DFT results

Sn3PtSe8 (space group C2/m)
functional: LDA
heat of formation: -0.37 eV/atom

MgAg2 (space group Immm)
functional: PBE
remark: doubtful: it includes the strain energy of another functional's geometry
energy relative to the Fd-3m phase: -89.62 meV per atom

V3Hf2Ta3C8 (space group Pm)
functional: PET-OMAD-S (machine-learned potential)
compression modulus: 266 GPa

ZrTiNbN3 (space group Imm2), -0.8% biaxial strain parallel to (001)
functional: PBEsol
N(E) within ~0.2 eV of EF: 0.384 states/eV per atom
strain-induced change in total energy: 2.385 meV per atom
direction-averaged in-plane stress σip (positive for tension): -4.470 GPa

Sc2O2Se (space group I4/mmm)
functional: GW (G₀W₀@PBE)
calculated minimum direct band gap: 3.500 eV

Ti2Re2SSe7 (space group P3m1)
functional: r2SCAN+D3(BJ)
volume per atom: 21.0 Å3/atom

VSi (space group Fm-3m)
functional: r2SCAN
remark: without LO-TO splitting
ω_max(Γ): 402 cm^-1

α-Sn (space group Fd-3m)
functional: WC
remark: doubtful
N(E) within ~0.2 eV of EF: 0.072 states/eV per atom

BaSnN3 (space group Pm-3m), under 3 GPa
functional: PBE
remark: without LO-TO splitting
ω_max(Γ): 641 cm^-1

zinc-blende CdTe (space group F-43m)
functional: GW (G₀W₀@LDA)
calculated minimum direct band gap: 1.162 eV
observed: band gap = 1.5 eV (bulk)

ordered Sn0.5Ge0.5 (space group F-43m), under 4 GPa
functional: optB88-vdW
remark: without LO-TO splitting
ω_max(Γ): 239 cm^-1

TiW2NbO8 (space group Pmmm), uniaxial strain ∥ [010]: +1%
functional: r2SCAN
N(E) within ~0.4 eV of EF: 0.465 states/eV per atom
strain-induced change in total energy: 1.552 meV per atom
applied uniaxial stress (σ > 0 for tension): 4.867 GPa

anatase HfO2
functional: PBE
energy relative to the P21/c phase: 1.02 meV per atom

GdIn3Ga6Al (space group R-3c)
functional: PBE+U
lattice parameter along the a axis: 9.294 Å
unit-cell edge length c: 20.25 Å

Zn3As2 (space group Ia-3), -2% biaxial strain parallel to (001)
functional: PET-OMat-S (machine-learned potential)
strain-induced change in total energy: 4.066 meV per atom
direction-averaged in-plane stress σip (positive for tension): -1.580 GPa

O1-NiO2 (space group P-3m1), -1.5% biaxial strain parallel to (0001)
functional: PBE+D3(BJ)
strain-induced change in total energy: 5.830 meV per atom
direction-averaged in-plane stress σip (positive for tension): -6.046 GPa

HfSSe (space group P3m1), P3m1 ordering, 25% unlike pairs
functional: PBE+D3(BJ)
volume per atom: 22.9 Å3/atom

In2O (space group Pn-3m)
functional: SevenNet-l3i5 (machine-learned potential)
remark: without LO-TO splitting
ω_max(Γ): 234 cm^-1

GeSe, sheet, -1.5% biaxial strain in its plane
functional: HSEsol
calculated E_gap: 0.96 eV

Hg6SeS2Te3 (space group P31m)
functional: Stillinger-Weber (force field)
volume per atom: 29.6 Å3/atom

ZrWO5 (space group I4mm), at 15 GPa
functional: MACE-MPA-0 (machine-learned potential)
volume per atom: 16.5 Å3/atom

FeCr2O4 (space group Fd-3m)
functional: MACE-MPA-0 (machine-learned potential)
volume per atom: 11.1 Å3/atom
observed: volume = 10.50 Å³/atom (diffraction)

RuNiSi2 (space group P2_1), -0.8% biaxial strain parallel to (100)
functional: PET-OMat-S (machine-learned potential)
strain-induced change in total energy: 1.501 meV per atom
direction-averaged in-plane stress σip (positive for tension): -2.569 GPa

Sc2PCl2I, free-standing 2D crystal, +3% equibiaxial in-plane strain
functional: PBEsol
calculated minimum direct band gap: 1.289 eV